GaInN2 (space group R3m) by mBJ -> calculated electronic band gap 1.04 eV; vs measured: In0.5Ga0.5N (alloy, wurtzite, P63mc): band gap = 1.75 eV (film, 295 K, optical absorption)
MnAl2B6 (space group R-3m) by GGA-PBEsol -> D(E) averaged from about 0.2 eV below to about 0.2 eV above EF 0.344 states/eV per atom, spin polarisation near the Fermi level 81.64 %, largest atomic spin magnetic moment 0.877 μ_B